DFT results

compound & space group & case & measured & theory & calculated widest DOS gap near the Fermi level E$_{F}$ [eV] & calculated occupied-unoccupied gap [eV] \\
\hline
A-type yttrium(III) oxide & P$\bar{3}$m1, no. 164 & - & Y2O3 (Ia-3): band gap = 5.5 eV & r2SCAN meta-GGA & 4.688 & 4.688 \\
6H-SiC & P63mc & P substituting for Si (site 3 of 3), 4.17% P & undoped SiC (6H, P63mc): band gap = 3.0 eV (298 K) & DFT (PBE) & 1.741 & 0.000 \\
trigonal In$_{3}$GaSe$_{4}$ & P3m1, no. 156 & neutral Cu at an interstitial site, 32-atom cell & - & revPBE+D3(BJ) & 0.296 & 0.000 \\
rock-salt calcium telluride & Fm$\bar{3}$m, no. 225 & neutral missing Te atom, 32-atom cell & undoped CaTe (Fm-3m): optical gap = 4.1 eV & HSE06@PBE & 1.725 & 0.791 \\
orthorhombic Mg$_{2}$Cd$_{2}$Se$_{3}$Te & Pmm2, no. 25 & - & - & HSE06@PBE & 1.837 & 1.837 \\
rhombohedral Si$_{2}$GeSn & R3m, no. 160 & Sn-site As, 1 in 7 & - & LAK & 0.667 & 0.000 \\
orthorhombic Ga$_{2}$AlN$_{3}$ & Imm2, no. 44 & - & Ga2AlN3 (alloy, P63mc): band gap = 4.09 eV (film, photoluminescence peak) & HSE06@PBE & 3.792 & 3.792 \\
tetragonal Hf$_{3}$ZrO$_{8}$ & P$\bar{4}$2m, no. 111 & Hf-site Sc (site 2 of 2), 1 in 6 & - & DFT (PBEsol) & 4.275 & 0.000 \\
monoclinic Cu$_{2}$GaAlO$_{4}$ & C2/m, no. 12 & neutral missing Al atom, under +2.4% of biaxial strain in the (10-10) plane, 32-atom cell & undoped CuAl0.5Ga0.5O2 (alloy, R-3m): band gap = 2.84 eV (optical absorption) & DFT-LDA & 0.834 & 0.000 \\
GaAl2Sb3 & P3m1 & - & - & DFT (PBEsol) & 0.385 & 0.385 \\
orthorhombic SnGeO$_{4}$ & Pmn2$_{1}$, no. 31 & neutral missing O atom (next to 3 Ge), 24-atom cell & - & PBE+D3 & 0.308 & 0.308 \\
NaMnO2 & P2/c & neutral O interstitial, 32-atom cell & - & r2SCAN meta-GGA & 1.882 & 1.882 \\